Volume: calculated and measured

MgSiF6·6H2O (P21/c). Calculations give 9.37 Å³/atom with r2SCAN+rVV10. Experiment gives 10.32 Å³/atom (diffraction).

Ni20Sn3B6 (Fm-3m). Calculations give 10.14 Å³/atom with DFT (PBEsol), 10.21 Å³/atom with r2SCAN meta-GGA, 10.47 Å³/atom with PET-OMat-S (machine-learned potential) and 10.46 Å³/atom with DFT (PBE). Experiment gives 10.26 Å³/atom (diffraction).

BiInO3 (Pnma). Calculations give 13.67 Å³/atom with HSE06 hybrid DFT, 13.74 Å³/atom with r2SCAN meta-GGA, 14.15 Å³/atom with DFT (PBE), 13.5 Å³/atom with DFT-LDA and 13.66 Å³/atom with DFT (PBEsol). Experiment gives 13.99 Å³/atom (diffraction).

Cd(C5H3O2N2)(N3) (P21/c). Calculations give 12.24 Å³/atom with r2SCAN meta-GGA, 11.5 Å³/atom with r2SCAN+rVV10 and 11.73 Å³/atom with r2SCAN+D4. In the lab it is 11.88 Å³/atom (293 K, diffraction).

BaCdSbF (P4/nmm). Calculations give 23.98 Å³/atom with DFT-LDA, 25.52 Å³/atom with PET-OMat-S+D3(BJ) (machine-learned potential), 26.61 Å³/atom with DFT (PBE), 26.08 Å³/atom with r2SCAN meta-GGA and 25.85 Å³/atom with PET-MAD-S 1.6 (machine-learned potential). Experiment gives 25.53 Å³/atom (200 K, diffraction).

C3H6ClN3 (P21/c). Calculations give 10.21 Å³/atom with r2SCAN+rVV10. In the lab it is 10.74 Å³/atom (293 K, diffraction).

KCoC4O4 (C2/c). Calculations give 17.51 Å³/atom with r2SCAN meta-GGA. Experiment gives 17.84 Å³/atom (diffraction).

BaZnPb (P63/mmc). Calculations give 32.48 Å³/atom with vdW-DF3-opt2, 33.02 Å³/atom with r2SCAN meta-GGA, 33.85 Å³/atom with DFT (PBE) and 32.25 Å³/atom with r2SCAN+rVV10. Measurements give 32.34 Å³/atom (diffraction).